compound, space group, system, method, remark, result, expt.
Ge3C, P3m1, "(11-20) surface, 5.3 Å film", PET-OMat-S (machine-learned potential), -, surface energy γ 0.50 J/m^2, -
LuYCl₆, "C2, #5", "2D sheet, 1 layer thick", r2SCAN+D3(BJ)-ATM, -, computed minimum vertical band gap 5.635 eV, -
SnFe₃, -, "slab model of the (0001) surface, around 8 Å in thickness", r²SCAN, -, WF 4.57 eV, -
MnNb, "Cmmm, #65", "(010) face, 11.1 Å thick film", LDA, -, density of states within about 0.2 eV of the Fermi energy 1.176 states/eV per atom; near-E_F spin polarization 17.41 %; maximum local spin moment 1.266 Bohr magnetons, -
ordered CdTe₀.₅Se₀.₅, "P-4m2, #115", -, GGA-PBE, -, V/N 32.9 A^3/atom, -
BiSbSTe₂, "R3m, #160", "2D sheet, 3-layer slab", PBE+D3(BJ), -, cleaving energy 0.57 J/m^2, -
In4AlP2As3, I-4m2, "(100) surface, 6.3 Å film", PET-MAD-S 1.6 (machine-learned potential), -, surface energy γ 0.73 J/m^2, -
MoWGeSi₃, "Amm2, #38", "(010) face, 9.1 Å thick film", PET-OMat-S (machine-learned potential), -, surface energy γ 1.83 J/m^2, -
OsCaSrH₆, "F-43m, #216", -, SCAN, -, computed bandgap 2.97 eV, -
GaInSSe, "Cm, #8", -, PBE+D3(BJ), -, mean interlayer distance 8.014 Å, -
SrHBr, "P4/nmm, #129", "(100) face, 10.5 Å thick film", r²SCAN, -, E_vac − E_VBM 5.46 eV, -
WMoGe2Si2, Cmmm, "(010) surface, 8.1 Å film", GGA-PBE, -, computed bandgap 0.00 eV, -
IrTiO₄, "Cmmm, #65", "(010) face, 9.8 Å thick film", GGA-PBE, -, mean nearest-neighbor separation 1.944 Å; slab thickness d between the centres of the outermost atoms 9.057 Å; minimum atomic pair distance r_min 1.826 Å, -
vacancy-ordered double perovskite SnRb₂Br₆, "Fm-3m, #225", "indium dopant on a tin site, 1/4 substitution", PET-OMat-S+D3(BJ) (machine-learned potential), -, substitution energy E_sub 0.67 eV, -
C, "R-3m, #166", "2D sheet, 1 layer thick", LDA, "doubtful: differences from other cells or methods may come from unequal k-meshes, smearings or other settings; without LO-TO splitting", maximum zone-center phonon frequency (no LO-TO splitting) 1614 cm-1, -
YLaGeI₂, "R3m, #160", -, PBE+D3(BJ), -, V/N 34.0 A^3/atom, -
AlNb, "Cmmm, #65", -, GGA-PBEsol, -, density of states within about 0.2 eV of the Fermi energy 0.480 states/eV per atom, -
Sn₃S₄Se₂, "Cm, #8", -, PET-OMat-S+D3(BJ) (machine-learned potential), -, V/N 23.8 A^3/atom, -
TiGeSi, C2/c, -, revPBE, -, computed bandgap 0.00 eV, -
InAlSc₈N₁₀, "P4/m, #83", -, MACE-MPA-0 (machine-learned potential), -, ΔH_f -1.62 eV per atom, -
Al₅W, "P6₃22, #182", "(10-10) face, 12.6 Å thick film", LDA, -, surface energy γ 2.25 J/m^2, -
Sn2Si5Ge7, Cm, "Al substituting for Si (site 3 of 5), 1 in 15", r²SCAN, -, computed E_gap (HOMO-LUMO) 0.000 eV, -
LiAlO2, P41212, "neutral Al interstitial, 32-atom cell", HSE06@PBE, -, computed E_gap (HOMO-LUMO) 1.197 eV; total magnetic moment per cell 1 Bohr magnetons; maximum local spin moment 0.068 Bohr magnetons, -
rock-salt HfN, Fm-3m, -, r²SCAN, -, density of states within about 0.2 eV of the Fermi energy 0.293 states/eV per atom; avg. Fermi velocity v_F 11.22 10⁵ m/s, -
monoclinic AlGaO₃, -, "(110) face, 8.7 Å thick film", GGA-PBE, doubtful: it includes the strain energy of another functional's geometry, surface energy γ 1.62 J/m^2, -
monoclinic ZrO₂, -, "(010) face, 10.4 Å thick film", HSE06@PBE, -, computed bandgap 3.47 eV, bulk ZrO2 (P21/c): band gap 5.5 eV
BiSnSbTe₄, "R3m, #160", -, r2SCAN+rVV10, -, CBM effective mass 0.15 mₑ, -
TaLaO₄, "C2/c, #15", "(010) face, 17.1 Å thick film", PBE0@PBE, -, E_vac − E_VBM 8.49 eV, -
Cu2HfP2, P-3m1, "(0001) surface, 6.1 Å film", LDA, -, density of states within about 0.2 eV of the Fermi energy 0.196 states/eV per atom, -
D0c AlPt₃, -, "(101) face, 4.5 Å thick film", GGA-PBEsol, -, density of states within about 0.2 eV of the Fermi energy 0.876 states/eV per atom, -
CdSnSbBi, "R3m, #160", "(11-20) face, 7.0 Å thick film", PBE+D3(BJ), doubtful: it includes the strain energy of another functional's geometry, surface energy γ 0.55 J/m^2, -
Mo₂WSi₆, "C222, #21", "(001) face, 19.7 Å thick film", GGA-PBE, -, computed bandgap 0.00 eV, -